Computed values

Calculations on Ga3P2Sb (space group No. 8) with AM05 yield a theoretical band gap of 0.00 eV. In experiments on Ga3P2Sb (alloy, F-43m), the band gap is 1.65 eV (film).
Calculations on epsilon-indium monoselenide (space group No. 187) (P = 6 GPa) with HSE06+D3(BJ) yield a theoretical band gap of 1.44 eV. Experimentally, InSe (P-6m2) at ambient pressure has a band gap of 1.31 eV (4 K, near-band-edge photoluminescence peak).